DFT results

* Cu2HgAl2Te5 in C2221: HSE computed band gap 1.61 eV
* BiGeSe₂I in C2/m: HSE computed band gap 1.43 eV
* La₂TeS₂ in I4̄2d: HSE computed band gap 2.02 eV
* FeSn₂₂SbO₄₈ in Cmm2: HSE computed band gap 2.83 eV
* Zr₄SiC₃ in P6₃/mmc: r²SCAN computed band gap 0.00 eV
* MnNi₂InN in P3̄m1: r²SCAN computed band gap 0.00 eV
* CaBiO₂Cl in I4mm: HSE computed band gap 3.37 eV
* TaSbO4 in P21/c: HSE computed band gap 4.27 eV [expt.: TaSbO4 (Pna21): band gap 3.7 eV (powder, diffuse reflectance)]
* Tl₂Te in Fm3̄m: GGA-PBEsol computed band gap 0.00 eV
* K2CuAlAs2 in Ibam: HSE computed band gap 1.48 eV
* Ta15SnGeC14 in P-3m1: r²SCAN computed band gap 0.00 eV
* Ag₂MgGeSe₄ in I4̄: HSE computed band gap 1.58 eV
* La₃ZnAlS₇ in P6₃: HSE computed band gap 3.26 eV
* ZnSnP₂ in P3m1: HSE computed band gap 0.00 eV [expt.: ZnSnP2 (I-42d): band gap 1.45 eV (298 K)]
* rock salt BaO, start: r²SCAN: GW (G0W0 from r²SCAN) computed band gap 3.85 eV [expt.: band gap 4.0 eV (rocksalt)]
* BaLa₂UO₇ in Cmcm: PBE0 computed band gap 3.96 eV
* LiGdHg₇Cd₇Te₈Se₈ in P1: HSE computed band gap 0.76 eV
* CoAlSi₂Te₆ in R3: HSE computed band gap 1.62 eV
* ThCu2As2 in P-3m1: r²SCAN+rVV10 computed band gap 0.17 eV
* KLaHf₂Au₄Ga₄ in P6̄m2: r²SCAN+rVV10 computed band gap 0.00 eV
* BaMg₂Bi₂ in P3̄m1: HSE06 with spin-orbit coupling computed band gap 0.42 eV
* BaAgCuSiS₄ in I4̄: HSE computed band gap 2.34 eV
* GaCH3Te in C2: r²SCAN+rVV10 computed band gap 1.69 eV
* 2H-SnS₂ in P3̄m1: evGW0 computed band gap 2.69 eV [expt.: band gap 2.1 eV (n-type)]